Calculated properties

| Compound | Space group | measured | Method | Remark | Formation enthalpy [eV atom⁻¹] |
|---|---|---|---|---|---|
| ScAu2FeO4 | C2/m | - | DFT (PBEsol) | doubtful: it includes the strain energy of another functional's geometry | -1.47 |
| Pt4SiGe | No. 187 | - | optB86b-vdW | doubtful: it includes the strain energy of another functional's geometry | -0.30 |
| GaAuO2 | No. 156 | - | r2SCAN meta-GGA | doubtful: it includes the strain energy of another functional's geometry | -0.81 |
| MoZr2SnS8 | No. 156 | - | MS2 | doubtful: it includes the strain energy of another functional's geometry | -1.06 |
| wurtzite HgSe | - | HgSe (F-43m): formation enthalpy -46 kJ/mol (298 K, thermochemical tables) | DFT (PBE) | - | -0.21 |
| ZnGeCS | No. 25 | - | DFT (PBE) | - | 0.13 |
| NbTaLi2O6 | No. 148 | - | DFT-LDA | doubtful: it includes the strain energy of another functional's geometry | -2.99 |
| PtHfS2Se2 | No. 44 | - | MACE-MPA-0 (machine-learned potential) | - | -0.80 |
| AlZn | No. 227 | - | PET-OMat-S (machine-learned potential) | - | 0.15 |
| NbSiC2 | No. 156 | - | DFT (PBEsol) | - | 0.03 |
| SnSi3O8 | No. 47 | - | BLYP | doubtful: it includes the strain energy of another functional's geometry | -2.12 |
| zinc-blende BP | No. 216 | formation enthalpy -115 kJ/mol (give or take 0.024, from β-rhombohedral boron and white phosphorus, at 298 K, by fluorine combustion calorimetry) | BLYP | doubtful: it includes the strain energy of another functional's geometry | -0.42 |
| SnPbF4 | No. 4 | - | DFT (PBE) | - | -2.29 |
| TaYO4 | No. 65 | TaYO4 (M' monoclinic, P2/c): formation enthalpy -2067 kJ/mol (powder, 298 K, oxide melt solution calorimetry with literature oxide enthalpies) | LAK | - | -3.52 |
| Cr6YGe6 | No. 191 | - | DFT (PBE) | - | -0.19 |
| pyrochlore Mn2Tm2O7 | - | - | PBE+U | - | -2.93 |
| ZnMg3Se4 | No. 8 | - | DFT-LDA | - | -1.03 |
| Pb6S3SeTe2 | C2/m | - | DFT-LDA | - | -0.50 |
| BiCoTi | No. 216 | - | DFT (PBEsol) | - | -0.36 |
| OsSb2 | No. 58 | formation enthalpy -22.2 kJ/mol, or -0.0767 eV/atom (powder, high-temperature direct synthesis calorimetry) | r2SCAN meta-GGA | - | -0.08 |
| SnGeSbGaTe5 | No. 156 | - | r²SCAN+rVV10 | doubtful: it includes the strain energy of another functional's geometry | -0.13 |
| sulvanite-type TaCu3S4 | No. 215 | - | DFT (PBE) | - | -0.63 |
| Cr2TiZrN4 | No. 10 | - | r2SCAN meta-GGA | doubtful: it includes the strain energy of another functional's geometry | -1.34 |
| AlScO3 | No. 161 | - | rSCAN | - | -3.60 |
| GeSSe | Pc | - | r2SCAN meta-GGA | doubtful: it includes the strain energy of another functional's geometry | -0.33 |
| In2Ga2PAs3 | R3m | - | MACE-MPA-0 (machine-learned potential) | - | -0.28 |
| Zr2SiN4 | Pm | - | DFT (PBEsol) | - | -1.22 |
| Ni2OTe | No. 156 | - | r2SCAN meta-GGA | doubtful: it includes the strain energy of another functional's geometry | -0.26 |
| CdZn3S2Te2 | No. 123 | - | PET-MAD-S 1.6 (machine-learned potential) | - | -0.35 |
| Pb2NbTiO6 | P4/mmm | - | DFT (PBE) | - | -2.15 |
| CrTiN2 | No. 123 | - | revTPSS | doubtful: it includes the strain energy of another functional's geometry | -1.15 |
| Mg2Pt | P6222 | Mg2Pt (I4/mcm): formation enthalpy -0.6758 eV/atom (powder, 298 K, solution calorimetry in tin) | DFT (PBE) | doubtful: it includes the strain energy of another functional's geometry | -0.67 |